When orthorhombic germanium monosulfide is calculated with RPBE (remark: it relaxed far from the starting structure), the lattice constant a is 15.118 Å, the b is 3.615 Å and the length of lattice vector c is 4.942 Å. In the lab, GeS (Pnma) shows a = 10.494, b = 3.642, c = 4.305 Å (orthorhombic layered, single crystal, 300 K, single-crystal XRD, on the paper's own axes).

When B2 RhSc (Pm-3m, no. 221) is calculated with PBE0, the lattice constant a is 3.206 Å. As measured, RhSc (Pm-3m) has a = 3.206 Å (CsCl type).

When V4O7 (P-1) is calculated with r2SCANh, the calculated energy gap is 0.96 eV. In the lab, it shows a band gap of 0.15 eV.

We ran PET-OMat (a learned potential that was trained on PBE), at its own relaxed structure and not DFT's on FeB-type hafnium monosilicide and found that its heat of formation is -0.81 eV per atom. Experimentally, it has a formation enthalpy of -142 kJ/mol (298 K).

We ran optB86b-vdW on PtGd (Pnma, no. 62) and found that its lattice constant a is 7.102 Å, its b is 4.497 Å and its length of lattice vector c is 5.599 Å. When it is measured, a = 7.164, b = 4.458, c = 5.574 Å (diffraction, on the paper's own axes).

We ran r2SCAN+D4 on AuCu3-type Pd<sub>3</sub>Y and found that its magnetic moment per atom is 0.00 μB/atom.

We ran r2SCAN+D4 on Ru<sub>2</sub>USi<sub>2</sub> (I4/mmm, no. 139) (remark: the same as without the splitting, since it is a metal in r²SCAN+D4) and found that its top Γ-point phonon frequency ν<sub>max</sub> with the long-range dipole-dipole (LO-TO) correction is 426 cm⁻¹.

When CuDyGe (P6<sub>3</sub>mc, no. 186) is calculated with revPBE+D3, the v<sub>L</sub> is 4.62 km s⁻¹, the transverse speed of sound is 2.77 km s⁻¹ and the Debye temperature is 347 K.

We ran DFT-PBEsol on pyrope (Al<sub>2</sub>Mg<sub>3</sub>Si<sub>3</sub>O<sub>12</sub>) and found that its V/N is 9.4 A^3/atom. Experimentally, it has a volume of 9.40 Å³/atom (298 K, diffraction).

When Mg3Cd (P63/mmc) is calculated with DFT-r2SCAN, the heat of formation is -0.08 eV per atom. As measured, Mg3Cd (P63/mmc) has a formation enthalpy of -22.6 kJ/mol for Mg3Cd (298 K).

We ran MS2 on UN (uranium mononitride) (Fm-3m, no. 225) and found that its spin moment per U atom is 1.02 μ_B. When it is measured, the ordered moment is 0.75 μB (for U).

When TaCl<sub>5</sub> (tantalum pentachloride) (C2/m, no. 12) is calculated with DFT-r2SCAN, the calculated lowest direct bandgap is 3.12 eV.

We ran RPBE on Na<sub>2</sub>Ti<sub>3</sub>O<sub>7</sub> (sodium trititanate) (P2<sub>1</sub>/m, no. 11) (remark: the highest of several in any direction) and found that its ω<sub>LO</sub>(Γ) is 891 cm⁻¹.

When fcc palladium is calculated with optB88-vdW, the v<sub>L</sub> is 4.42 km s⁻¹, the transverse speed of sound is 1.92 km s⁻¹ and the Debye temperature is 256 K. Measurements on Pd (Fm-3m) find a longitudinal speed of sound of 4.68 km/s (polycrystal), a transverse speed of sound of 1900 m/s, or 1.9 km/s (fcc) and a Debye temperature of 275 K (fcc, calorimetric, approximate).

When half-Heusler SnPtMn is calculated with revPBE+D3, the magnetic moment per atom is 1.20 μB/atom. In the lab, it shows a saturation moment per atom of 1.17 μB (C1b).

When Au<sub>2</sub>Ti (I4/mmm, no. 139) is calculated with r2SCAN0 (remark: in its own antiferromagnetic order), the magnetic moment per atom is 0.00 μB/atom.